| Formula | Symmetry | System | Functional | Remark | Result | experiment |
|---|---|---|---|---|---|---|
| IrCu | P-6m2, No. 187 | - | r²SCAN | - | formation energy 0.13 eV per atom | - |
| HfTiC2 | I41/amd, No. 141 | - | PET-OMAD-S (machine-learned potential) | - | lowest optical phonon at the zone centre (negative if imaginary) 164.2 cm⁻¹ | - |
| Tl2SiF6 | Fm-3m, No. 225 | - | HSE06@PBE | - | computed band gap 6.02 eV | - |
| Na2LiF3 | Immm, No. 71 | - | PET-MAD-S 1.6+D3(BJ) (machine-learned potential) | - | bulk modulus 60 GPa | - |
| 3R-CuGaO2 | - | - | PBEsol | - | formation energy -1.41 eV per atom | - |
| beta-HgS | F-43m | - | PBEsol | - | shear modulus (Hill average) 15.55 GPa; Young's modulus (Hill average) 42.95 GPa; elastic constant C11 70.85 GPa; elastic constant C12 54.79 GPa; elastic constant C44 24.16 GPa; Poisson's ratio (Hill average) 0.381 | C11 81.3 GPa (β, 300 K), C12 62.2 GPa (β, 300 K), C44 26.4 GPa (cubic) |
| half-Heusler LiMgP | F-43m | - | LDA | - | volume 17.2 Å³ per atom | - |
| SnSi3 | P-4m2 | -0.8% uniaxial strain along [100] | r²SCAN | - | volume 23.3 Å³ per atom | - |
| 3C-SiC | - | +2% [110] uniaxial strain | PBE+D3(BJ) | doubtful: the result may have an error that comes from the set-up or the analysis | electron effective mass 0.29 electron masses | unstrained SiC (zincblende, F-43m): electron mass 0.31 m_e |
| GaBNP | P3m1, No. 156 | (0001) biaxial strain, ε = +1.2% | MACE-MPA-0+D3(BJ) (machine-learned potential) | - | energy relative to the unstrained cell 2.662 meV/atom; mean in-plane stress, positive in tension 2.968 GPa | - |
| ZnTe | F-43m, No. 216 | +2% [111] uniaxial strain | PBE | - | volume 29.6 Å³ per atom | unstrained ZnTe (F-43m): volume 28.08 Å³/atom (diffraction) |
| TiMoN2 | Imm2, No. 44 | (001) biaxial strain, ε = -2.4% | PBEsol | - | bulk modulus 399 GPa | - |
| hexagonal close-packed Li | - | - | PET-MAD-S 1.6 (machine-learned potential) | - | volume 21.1 Å³ per atom | volume 21.34 Å³/atom (78 K, diffraction) |
| NbRuRhAl | P4mm, No. 99 | - | r2SCAN+SOC | doubtful: it includes the strain energy of another functional's geometry | formation energy -0.68 eV per atom | - |
| Ta3Ru2Ti | P4/mmm | - | LDA | doubtful: it includes the strain energy of another functional's geometry | formation energy -0.25 eV per atom | - |
| CsO | Immm, No. 71 | (001) biaxial strain, ε = +2.4% | PBEsol | - | energy relative to the unstrained cell 3.921 meV/atom; mean in-plane stress, positive in tension 1.142 GPa | - |